Simulation summary

crystal  symmetry  method  average volume per atom [Å^3/atom]  experimental value
ordered In0.25Ga0.75Sb  Pmm2, orthorhombic  DFT-PBEsol  30.6  -
MnAs2O6  P-31m  MACE-MPA-0 (machine-learned potential)  11.1  -
ordered InP0.5Sb0.5  R-3m, rhombohedral  MACE-MPA-0 (machine-learned potential)  24.9  -
Al2Ru  Fm-3m  PET-MAD-S 1.6 (machine-learned potential)  16.7  -
hexagonal Ag2O  -  MACE-MPA-0 (machine-learned potential)  14.5  Ag2O (Pn-3m): volume = 17.98 Å³/atom (diffraction)
Rb2SnClI5  I4mm, tetragonal  AM05  43.8  -
Zn6Ga2AlBN8  P1, triclinic  DFT-PBEsol  13.2  -
Ag  R-3m, rhombohedral  DFT-PBEsol  16.7  Ag (Fm-3m): volume = 17.06 Å³/atom (diffraction)
Ge2BiSbTeSe4  Cm, monoclinic  SevenNet-0 (machine-learned potential)  28.9  -
Ba2Ag2CS  P-6m2, hexagonal  DFT-PBEsol  23.0  -
SnGe2SeTe2  P3m1, trigonal  DFT (LDA)  26.0  -
Li2AlGaO4  Pc, monoclinic  SevenNet-l3i5 (machine-learned potential)  10.8  -
HfTa2TiO8  Cmm2, orthorhombic  optB88-vdW+U  12.1  -
ordered Zn0.5Hg0.5S  Cm, monoclinic  DFT-PBE  23.3  -
CdCuGe  Ima2  DFT-PBEsol  16.5  -
MgCdInGa3O8  R3m, rhombohedral  SevenNet-l3i5 (machine-learned potential)  12.0  -
SrCa  Pm-3m  DFT-PBEsol  45.4  -
ordered Ga0.6Al0.4As  Imm2, orthorhombic  PET-OMAD-S+D3(BJ) (machine-learned potential)  22.1  -
ordered Ge0.375Si0.625  Cm, monoclinic  DFT-PBEsol  21.1  -
TiSSe  P3m1, trigonal  PBE+D3(BJ)  19.4  -
MoCo2B4  Immm, orthorhombic  SevenNet-0 (machine-learned potential)  8.3  volume = 8.34 Å³/atom (diffraction)
cubic perovskite KZnF3  Pm-3m, cubic  SevenNet-l3i5 (machine-learned potential)  14.1  volume = 13.29 Å³/atom (diffraction)
CSi7  Cm, monoclinic  PET-OMat-S (machine-learned potential)  17.5  -
FeCo2Ni  P4/mmm, tetragonal  MEAM (force field)  11.3  -